First-principles data

compound	symmetry	system	measured	method	remark	E$_{vac}$ − E$_{CBM}$ [eV]
Bi$_{2}$Sb$_{2}$Se$_{3}$Te$_{3}$	No. 6	sheet, thickness of 2 layers	-	HSE06@PBE	doubtful	4.18
β-GaAlO$_{3}$	-	(001) facet, 22.2-Å-thick slab	-	DFT-PBE	-	4.83
Bi$_{2}$InSbTe$_{6}$	-	sheet	-	PBE+D3(BJ)	doubtful	4.51
wurtzite GaAs	-	(10-10) facet, 6.9-Å-thick slab	GaAs (F-43m): electron affinity 4 eV	HSE06@PBE	-	3.61
Ge$_{4}$Si	No. 12	(100) facet, 11.4 Å thick hydrogen-passivated film	-	DFT-PBE	doubtful: the cell's symmetry or starting geometry may have kept it from a lower structure	3.50
hexagonal ZnTe	No. 186	(11-20) facet, 8.5-Å-thick slab	ZnTe (F-43m): electron affinity 3.5 eV (approximate value)	r2SCAN+D3(BJ)	-	2.97
ilmenite-type MgSnO$_{3}$	-	(0001) facet, 9.4-Å-thick slab	-	HSE06@PBE	-	2.74
m-ZrO$_{2}$	-	(001) facet, 5.3-Å-thick slab	ZrO2 (phase not stated): electron affinity 2.4 eV	DFT-PBEsol	-	3.20
magnesium zinc oxide (MgZnO$_{2}$)	No. 156	(11-20) facet, 9.9-Å-thick slab	-	DFT-PBEsol	-	3.91
Al$_{6}$SbP$_{2}$As$_{3}$	No. 157	(10-10) facet, 18.1-Å-thick slab	-	LAK	-	3.58
titanium nickel silicide (TiNiSi)	No. 216	(110) facet, 7.8-Å-thick slab	-	DFT-PBEsol	-	4.02
wurtzite AlAs	-	(10-10) facet, 13.8-Å-thick slab	AlAs (F-43m): electron affinity 3.5 eV (approximate value)	PBE+D3(BJ)	-	3.70
Si	-	(110) facet, 13.6 Å thick hydrogen-passivated film	-	DFT (LDA)	-	3.76
hafnium zirconium selenide (HfZrSe$_{4}$)	No. 11	sheet, 1L	-	DFT-PBE	-	5.12
GaAl$_{2}$PAs$_{2}$	No. 156	(11-20) facet, 5.9-Å-thick slab	-	r2SCAN+D3(BJ)	-	5.02
lautite (CuAsS)	-	(010) facet, 5.6-Å-thick slab	-	WC	-	4.00
P	-	substitutional Sb dopant in a sheet, 3.12% Sb-doped	-	DFT (LDA)	doubtful	4.70
InBiGaAlSb$_{4}$	No. 82	(100) facet, 12.8-Å-thick slab	-	DFT-PBEsol	-	4.31
wurtzite GaN	P63mc	(10-10) surface, 11.0 Å film	electron affinity 4.06 eV ((10-10) face, scanning tunnelling spectroscopy in vacuum)	DFT-PBEsol	-	4.14
NaNO$_{2}$	No. 44	(010) facet, 13.5-Å-thick slab	-	BLYP	-	3.97
BiSbTe$_{3}$	No. 166	sheet, 1L	-	PBE+D3(BJ)	-	4.23
CdZn2S2Se	I-4m2	(100) surface, 9.9 Å film	-	PBEsol+D3(BJ)	-	4.10
Ga4PAs3	Cm	(010) surface, 10.1 Å film	-	HSE06@PBE	-	3.91
iron aluminum fluoride (FeAlF$_{5}$)	No. 71	(100) facet, 7.2-Å-thick slab	-	DFT-PBE	-	4.43